Calculated properties

At the HISS level, Nb3Au (Pm-3n) (-1.5% biaxial strain in the (111) plane) shows a volume of 17.4 Å³/atom. As measured, unstrained Nb3Au (Pm-3n) has a volume of 17.66 Å³/atom (diffraction). According to TM, BaCa₃Se₄ (P4/mmm, #123) (under 2 GPa pressure) has a volume of 27.6 Å³/atom. At the LDA level, LaCoP (I4₁md, #109) (-1.6% (001) biaxial strain) shows a volume of 17.7 Å³/atom. At the SCAN level, TaGa₂Al (I4̄m2, #119) shows a volume of 15.4 Å³/atom. At the r²SCAN level, InGa₄PAs₄ (R3m, #160) (under 3 GPa pressure) shows a volume of 22.4 Å³/atom. At the GGA-PBEsol level, Na₂AlGaS₄ (I4̄, #82) shows a volume of 22.3 Å³/atom. According to r²SCAN+rVV10, Pd₂Cu₃ (C2/m, #12) has a volume of 12.8 Å³/atom. According to GGA-PBEsol, rock-salt lanthanum monoarsenide (Fm3̄m, #225) has a volume of 28.5 Å³/atom. As measured, it has a volume of 29.09 Å³/atom (diffraction).